Calculations on Sc3Zn2InO8 in Cm with MACE-MPA-0 (machine-learned potential) yield a G_Hill of 51.17 GPa and a polycrystalline Young's modulus (Hill) of 136.8 GPa.
Calculations on Mn2Fe2N in Pmma with DFT (PBEsol) (remark: doubtful) yield a longest Mn bond length in the first coordination shell of 1.846 Å.
Calculations on NaSbTe2 in R-3m with r2SCAN meta-GGA yield a volume per atom of 31.8 Å3/atom.
Calculations on Sc5In2N7 in C2/m with PET-OMat-S (machine-learned potential) yield an incompressibility of 182 GPa.
Calculations on C15 NaPt2 in Fd-3m (at 2.5 GPa) with rSCAN yield a volume per atom of 17.4 Å3/atom. Experiment gives NaPt2 (Fd-3m) at ambient pressure a volume of 17.45 Å³/atom (diffraction).
Calculations on Sn₂Se₃S in #166 with HSE06 hybrid DFT yield a computed Eg^dir of 1.127 eV.
With r2SCAN meta-GGA, we obtain for Au₂HgSiTe₄ in #121 a density of 7.596 g/cm^3, a mean NN distance of 2.644 Å, a lattice constant a of 6.354 Å, a unit cell dimension c of 12.27 Å and a mean Au-site bond distance (CN = 4) of 2.724 Å.
Calculations on Al₃As₂Sb in #156 with PET-OMat-S (machine-learned potential) yield a G_Hill of 33.96 GPa, a polycrystalline Young's modulus (Hill) of 85.47 GPa, a C11 of 107.8 GPa, a C12 of 35.32 GPa, a C13 of 30.47 GPa and a C33 of 122.8 GPa.
Calculations on β-silver iodide in #186 with HSEsol yield a computed E_gap of 2.38 eV. Experimentally, it has a band gap of 2.8 eV (wurtzite, 300 K).
Calculations on GeSi₄ in #166 with HSEsol yield a computed Eg^dir of 1.955 eV.
Calculations on Ba₃In₂O₅Cl₂ in #139 with PW91 yield a volume per atom of 19.7 Å3/atom. In the lab, it shows a volume of 18.64 Å³/atom (diffraction).
With DFT (PBEsol), we obtain for CeRu₂Si₂ in #139 (-0.5% biaxial strain in the (001) plane) a strain-induced change in total energy of 0.988 meV/atom and a mean in-plane stress σ∥ (positive = tensile) of -1.675 GPa.
Calculations on Zn3S2Te in I-4m2 (-1.5% biaxial strain in the (001) plane) with DFT (PBE) (remark: without LO-TO splitting) yield a highest phonon wavenumber at q = 0 (without LO–TO splitting) of 298 cm⁻¹.
With DFT (PBEsol), we obtain for Hf₃Zr₂N₅ in #166 (-1.5% biaxial strain in the (0001) plane) a lattice constant a of 3.144 Å, a unit cell dimension c of 39.70 Å, a density of 11.55 g/cm^3, a mean NN distance of 2.228 Å, a minimum first-shell coordination distance d_min of Zr of 2.279 Å and a longest Zr bond length in the first coordination shell of 2.284 Å.
With PET-OMat-S (machine-learned potential), we obtain for Pt₃NiSi₄ in #11 (+1.2% shear strain between [100] and [010]) a strain-induced change in total energy of 0.352 meV/atom and a stress in shear of 0.661 GPa.
With DFT (PBEsol), we obtain for Zn4Te3S in Cm (+3% uniaxial strain along [010]) a CBM effective mass of 0.12 m₀.